Experiment gives unstrained Ba5Ta4O15 (P-3m1) a = 5.79, c = 11.802 Å (powder XRD). hexagonal perovskite Ba5Ta4O15 (-0.8% [1-100] uniaxial strain) was studied in HSE06 hybrid DFT, where its cell length a equals 5.759 Å, its unit-cell parameter c equals 11.89 Å, its crystal density equals 7.987 g/cm3, its avg. NN distance r_NN equals 2.087 Å, its minimum distance from Ta to its nearest neighbors equals 1.845 Å and its longest Ta–neighbour distance in the first coordination sphere equals 2.075 Å.